Computed values

According to GGA-PBE, Sr2NiGe3 (space group Pnnm) has an a-axis length of 11.76 Å, a b-axis length of 12.56 Å and a cell length c of 3.968 Å.
According to GGA-PBE, CoIn₄La (space group Cmcm, #63) has a formation energy per atom of -0.32 eV per atom.
At the SevenNet-0 (machine-learned potential) level, ordered Ga₀.₅Al₀.₅N (space group R3m, #160) (R3m ordered phase, 12% dissimilar pairs) shows a formation energy per atom of -0.98 eV per atom.
At the vdW-DF-cx level, ordered Sc₀.₅Ga₀.₂₅Al₀.₂₅N (space group P4/mmm, #123) shows a cell volume per atom of 10.4 Å3/atom.
At the PET-OMat-S (machine-learned potential) level, Cu₂Pt (space group P-3m1, #164) (remark: without LO-TO splitting) shows a maximum zone-center phonon frequency (no LO-TO splitting) of 245 1/cm.
At the GGA-PBE level, ordered Sn₀.₇₅Si₀.₂₅O₂ (space group Cmmm, #65) (uniaxial [001] strain of +3%) shows a lowest optical phonon frequency at Γ (imaginary shown as negative) of 120.5 1/cm.
According to GGA-PBE, Co₃Fe₅Pt₂ (space group P4/mmm, #123) has a cell volume per atom of 12.6 Å3/atom.
According to vdW-DF-cx, CrTaTe₄ (space group P2/m, #10) ((001)-layered antiferromagnetic order) (remark: doubtful: it includes the strain energy of another functional's geometry) has a ΔE vs. ferromagnetic start of -2.45 meV per Cr atom.
At the PBE+D3(BJ) level, WS2 (space group P63/mmc) (-0.75% uniaxial strain along [1-100]) shows a static dielectric constant κ of 11.6.
At the LAK level, InTe (space group Fm-3m) (at 1 GPa) shows a cell volume per atom of 31.8 Å3/atom. In experiments on InTe (Fm-3m) at ambient pressure, the volume is 29.22 Å³/atom (diffraction).
According to GGA-PBEsol, Mn2HgSn (space group Pmmm) (remark: not the ground state) has a net magnetization of 1.73 μB/atom.
According to SevenNet-l3i5 (machine-learned potential), AlCuF₄ (space group Cmmm, #65) has a lowest optical phonon frequency at Γ (imaginary shown as negative) of 28.48 1/cm.
According to MACE-MPA-0 (machine-learned potential), CdClInS₂ (space group P2/m, #10) has a formation energy per atom of -0.59 eV per atom.
According to PET-OMAD-S (machine-learned potential), rock-salt GaN (space group Fm-3m) (remark: without LO-TO splitting) has a maximum zone-center phonon frequency (no LO-TO splitting) of 263 1/cm. In experiments on GaN (F-43m), the highest zone-centre phonon is 552 cm⁻¹.
According to GGA-PBEsol, alumotantite (AlO₄Ta) (uniaxial [010] strain of -1%) has a harmonic mean of the directional hole effective masses of 1.465 mₑ, a strain energy of 1.084 meV atom⁻¹ and a tension-positive uniaxial stress of -3.256 GPa.
According to GGA-PBEsol, an atomically thin sheet of Se₂V has a net magnetization of 0.33 μB/atom.
At the WC level, a sheet of SnGeS2Se2 (+2% uniaxial strain along a shortest lattice vector, other dimensions held) shows a strain energy of 3.037 meV atom⁻¹ and an in-plane uniaxial stress (+ tensile, − compressive) of 1.356 N/m.
At the r²SCAN level, RuSi (space group P63/mmc) (started as wurtzite) shows a computed energy band gap of 0.00 eV. In the lab, RuSi (P213) shows a band gap of 0.31 eV (activated resistivity).
At the HSE level, InGaO3 (space group Pnma) shows a computed minimum vertical band gap of 3.410 eV. In the lab, InGaO3 (β-Ga2O3 type, C2/m) shows a band gap of 3.3 eV (approximate).
At the GGA-PBE level, Hg₃Li (space group P6₃/mmc, #194) shows a formation energy per atom of -0.21 eV per atom. When Hg3Li (P63/mmc) is measured, the formation enthalpy is -26.8 kcal/mol.
According to GGA-PBEsol, Ti2V (space group P-6m2) has a computed energy band gap of 0.00 eV.
According to PBE+D3(BJ), ordered InSe₀.₆₂₅S₀.₃₇₅ (space group P3m1, #156) has an average nearest-neighbor distance of 2.613 Å, an a-axis length of 3.980 Å, a cell length c of 32.81 Å and an average In-site bond length (4 nearest neighbors) of 2.659 Å.
According to GGA-PBE, O₉Pb₂SrZr₃ (space group P4/mmm, #123) (constrained to the Ba₂SrZr₃O₉ lattice) has a computed energy band gap of 2.60 eV.
At the GGA-PBE level, Br₃Cl₃K₂Re (space group R3m, #160) (sheared by +3% between the [0001] and [1-100] axes) shows a net magnetization of 0.33 μB/atom.